According to DFT (PBEsol), olivine-type beryllium aluminum oxide (remark: of the electrons alone, at long wavelengths) has a refractive index of 1.79 and a birefringence of 0.00860. In experiments on it, the refractive index is 1.76 (chrysoberyl, cymophane) and the size of the birefringence is 0.009 (chrysoberyl, single crystal, approximate).
According to revTPSS, gamma′-tetrairon nitride has a spin moment of Fe of 3.01 μB. In the lab, it shows an ordered moment of 2 μB (for Fe, face-centre site next to N, approximate).
According to vdW-DF3-opt2, lacunar spinel GaV4Se8 in F-43m has a net magnetic moment of 0.38 μB/atom. Measurements on GaV4Se8 (rhombohedral lacunar spinel, R3m) find a saturation moment per atom of 0.06462 μB (single crystal, in a saturating field, SQUID magnetometry).
At the rVV10 level, MnPSe3 in R-3 shows a volume of 23.8 Å³/atom.
According to AM05, zinc-blende beryllium selenide in F-43m, No. 216 has a formation energy of -0.76 eV/atom.
According to LAK, filled skutterudite Ru4EuSb12 has a volume of 25.3 Å³/atom.
According to BLYP, Heusler Ru2MnGa in Fm-3m has a volume of 14.1 Å³/atom.
According to PBE0, marcasite-type RuP2 in Pnnm has a calculated least direct gap of 2.50 eV.
At the r2SCANh level, rock-salt BaO in Fm-3m (on the r2SCAN structure) shows a calculated least direct gap of 3.12 eV. In the lab, it shows a smallest direct gap of 3.98 eV (NaCl type, single crystal, 2 K, direct gap at X point).
At the SCAN level, AsSeI in P21/c, No. 14 shows a lattice constant a of 9.190 Å, a lattice constant b of 4.110 Å, a lattice constant c of 13.536 Å and a cell angle β of 132.22 degrees.
At the r2SCAN+U level, perovskite sodium manganese trifluoride shows an elastic constant C33 of 95.8 GPa, an elastic constant C44 of 21.6 GPa and an elastic constant C66 of 27.8 GPa.
At the PBE+D3 level, Cu3N in Pm-3m shows a formation energy of 0.40 eV/atom. Measurements on it find a formation enthalpy of 75 kJ/mol, or 0.194 eV/atom (298 K).
At the HSEsol level, orthorhombic calcium zirconium oxide shows a formation energy of -3.51 eV/atom. Experiment gives it a formation enthalpy of -1776 kJ/mol (powder, 298.15 K, hydrofluoric acid solution calorimetry).
According to PBEsol, at 300 K with vibrations, on the crystal relaxed again in that, beryllium telluride (BeTe) in F-43m, No. 216 has a volume of 22.3 Å³/atom.
At the MS2 level, cubic Laves phase Mo2Zr shows a lattice constant a of 7.566 Å. As measured, it has a = 7.596 Å (C15).
According to RPBE, CuSe3Br in Pmna, No. 53 (remark: it relaxed far from the starting structure) has a bulk modulus of 12 GPa.